Calculated properties

## Mg2GeO4 in No. 55, (010)-oriented surface, 9.0 Å film
HISS results
computed smallest direct gap: 6.086 eV
measured: Mg2GeO4 (spinel, Fd-3m): optical gap 5.1 eV (film, spectroscopic ellipsometry)

## CdAg2SiSSe3 in No. 8, (010)-oriented surface, 4.1 Å film
HISS results
computed smallest direct gap: 3.459 eV

## PdN2O6 in P21/c
HISS results
computed smallest direct gap: 4.724 eV

## GaAl3N3As in P3m1, (11-20) surface, 4.9 Å film
PBEsol results
computed smallest direct gap: 0.924 eV

## ordered AlP0.4As0.6 in No. 5, (100)-oriented surface, 17.7 Å film
LDA results
computed smallest direct gap: 0.699 eV

## YLi2RbCl6 in No. 148, (11-20)-oriented surface, 6.5 Å film
r²SCAN results
computed smallest direct gap: 5.144 eV

## TiPtSe4 in C2/m, sheet, 1 layer
HSE06+D3 results
computed smallest direct gap: 1.545 eV

## SnSSe in C2/c, sheet, 1 layer
HISS results
computed smallest direct gap: 2.316 eV
hole mass (harmonic mean over directions): 0.567 m_e

## RbK2H2F in I4/mmm
MS0 results
computed smallest direct gap: 4.579 eV

## Zn6S5Te in No. 5, (100)-oriented surface, 17.4 Å film
HISS results
computed smallest direct gap: 3.301 eV

## La2OS2, (010) surface slab, about 8 Å thick (on the ordered crystal's own axes), with Se for the outermost S
PBEsol results
computed smallest direct gap: 1.571 eV

## ScY2N3 in No. 71, (010)-oriented surface, 4.8 Å film
r2SCAN+SOC results
computed smallest direct gap: 0.982 eV

## Cd4PbTe5 in No. 44
HSE06 results
computed smallest direct gap: 2.050 eV

## Al2ScYN4 in No. 160, (11-20)-oriented surface, 7.8 Å film
r²SCAN results
computed smallest direct gap: 1.414 eV

## ScTeI in No. 156, 2D slab, 2 layers
r2SCAN+D3(BJ) results
computed smallest direct gap: 1.317 eV

## AuCsTe in No. 51
PBEsol+D3(BJ) results
computed smallest direct gap: 1.209 eV

## CdRbGeAs2 in No. 2, (001)-oriented surface, 12.2 Å film
HSE06 results
computed smallest direct gap: 1.704 eV

## RbAuTe in P63/mmc, (11-20) surface, 4.7 Å film
PBEsol results
computed smallest direct gap: 1.415 eV

## AgBr, (110) surface slab, about 14 Å thick
PBEsol results
computed smallest direct gap: 0.681 eV

## Ca2Hf3O8 in C2/m, (100) surface, 5.2 Å film
LDA results
computed smallest direct gap: 3.640 eV

## CaNbO4 in P-1, (110) surface, 11.2 Å film
HSE06 results
computed smallest direct gap: 4.590 eV

## BiSb3S3Te3 in Pm
revTPSS results
remark: doubtful: the gap is so narrow that the bands may be crossed or inverted
computed smallest direct gap: 0.296 eV

## FeSeS in No. 14, (010)-oriented surface, 13.8 Å film
TASK results
computed smallest direct gap: 0.854 eV

## Ag2GeS3 in No. 44, (100)-oriented surface, 7.6 Å film
HSE06 results
computed smallest direct gap: 2.408 eV
measured: bulk Ag2GeS3 (Cmc21): smallest direct gap 2.13 eV (powder, UV-vis diffuse reflectance)

## CsAu2F7 in C2/c, (001) surface, 12.6 Å film
HISS+SOC results
computed smallest direct gap: 5.053 eV

## SnTi2Ca2O8 in No. 12, (110)-oriented surface, 5.3 Å film
r²SCAN results
computed smallest direct gap: 3.862 eV

## C2N2H5Cl in No. 36, 2D slab, 2 layers
HSE06+D3 results
computed smallest direct gap: 5.749 eV

## Zn2Pb3S5 in No. 12
r²SCAN results
computed smallest direct gap: 0.879 eV

## H2Cd2O3 in P-3m1
evGW0@r2SCAN results
computed smallest direct gap: 2.309 eV

## Sn2Pb3Se5 in No. 166, (11-20)-oriented surface, 4.3 Å film
HSE12 results
computed smallest direct gap: 2.065 eV

## PtSe2 in No. 166, 2D slab, 1 layer
HSE12s results
computed smallest direct gap: 2.251 eV

## ZnBeTe2 in No. 156, (11-20)-oriented surface, 8.2 Å film
HSE06 results
computed smallest direct gap: 3.254 eV